First-principles data

compound	space group	observed	functional	remark	result
wolframite-type magnesium molybdate	P2/c, No. 13	MgMoO4 (C2/m): refractive index 1.83 (powder, at 589 nm, middle principal value, grain immersion in white light)	DFT (r2SCAN)	-	ε∞ 4.49; ionic dielectric constant ε_ion 9.98; refractive index n 2.12; birefringence magnitude 0.260; normal-incidence reflectance below the band gap 0.129; electronic dipole polarizability 8.38 Å³ per formula unit
NiPt(CN)6	Fm-3m	-	r²SCAN and HSE06	-	ε∞ 2.41; ionic dielectric constant ε_ion 0.25; refractive index n 1.55; birefringence magnitude 0.000; normal-incidence reflectance below the band gap 0.047; electronic dipole polarizability 21.5 Å³ per formula unit
Y2Cs3I9	P63/mmc, No. 194	-	r²SCAN and r²SCAN+rVV10	has imaginary modes	ε∞ 3.58; ionic dielectric constant ε_ion 4.19; refractive index n 1.89; birefringence magnitude 0.007; normal-incidence reflectance below the band gap 0.095; electronic dipole polarizability 70.4 Å³ per formula unit
HgV2(P2O7)2	P-1	-	hybrid DFT (HSE06)	-	ε∞ 3.08; refractive index n 1.75; birefringence magnitude 0.103; normal-incidence reflectance below the band gap 0.075; electronic dipole polarizability 25.5 Å³ per formula unit
Bi4Th3	I-43d, No. 220	-	hybrid DFT (HSE06)	-	ε∞ 29.6; refractive index n 5.44; birefringence magnitude 0.000; normal-incidence reflectance below the band gap 0.475; electronic dipole polarizability 48.0 Å³ per formula unit
Na6O(SO4)2	Fm-3m	-	hybrid DFT (HSE06)	-	ε∞ 2.18; refractive index n 1.48; birefringence magnitude 0.000; normal-incidence reflectance below the band gap 0.037; electronic dipole polarizability 15.1 Å³ per formula unit
AgCaTeF	P4/nmm, No. 129	-	hybrid DFT (HSE06)	-	ε∞ 5.85; refractive index n 2.42; birefringence magnitude 0.264; normal-incidence reflectance below the band gap 0.172; electronic dipole polarizability 12.3 Å³ per formula unit
Al2Cu2TeSe3	C2, No. 5	-	DFT (r2SCAN)	-	ε∞ 7.42; ionic dielectric constant ε_ion 1.90; refractive index n 2.72; birefringence magnitude 0.007; normal-incidence reflectance below the band gap 0.214; electronic dipole polarizability 29.9 Å³ per formula unit
barium magnesium carbonate	R-3m, No. 166	refractive index 1.694 (at 589 nm, in the basal plane, 298 K, immersion)	hybrid DFT (HSE06)	-	ε∞ 2.64; refractive index n 1.62; birefringence magnitude 0.172; normal-incidence reflectance below the band gap 0.057; electronic dipole polarizability 10.2 Å³ per formula unit
CrSmS3	Pnma, No. 62	-	r²SCAN and PBEsol+U	-	ε∞ 12.2; ionic dielectric constant ε_ion 9.49; refractive index n 3.49; birefringence magnitude 0.377; normal-incidence reflectance below the band gap 0.308; electronic dipole polarizability 17.6 Å³ per formula unit
MnPtHfO6	P42nm	-	r²SCAN+U and HSE06	-	ε∞ 6.56; ionic dielectric constant ε_ion 10.3; refractive index n 2.56; birefringence magnitude 0.180; normal-incidence reflectance below the band gap 0.192; electronic dipole polarizability 15.3 Å³ per formula unit
CaAgPO4	Cmcm	-	hybrid DFT (HSE06)	-	ε∞ 3.07; refractive index n 1.75; birefringence magnitude 0.038; normal-incidence reflectance below the band gap 0.074; electronic dipole polarizability 8.75 Å³ per formula unit